Computed values

According to MACE-MPA-0 (machine-learned potential), monoclinic Sn2Sb2Te5 (space group No. 8) has a volume of 35 Å³ per atom. At the DFT-HSE06 level, tetragonal Ba2As (space group No. 139) (+3% biaxial strain in the (100) plane) shows a volume of 40 Å³ per atom. In the lab, unstrained Ba2As (I4/mmm) shows a volume of 38.07 Å³/atom (diffraction). At the DFT-PBEsol level, rhombohedral Ga4InP2As3 (space group No. 160) shows a volume of 23 Å³ per atom. At the DFT-HSE06 level, aluminum (-3.6% uniaxial strain along [111]) shows a volume of 16 Å³ per atom. When unstrained Al (Fm-3m) is measured, the volume is 16.41 Å³/atom (diffraction).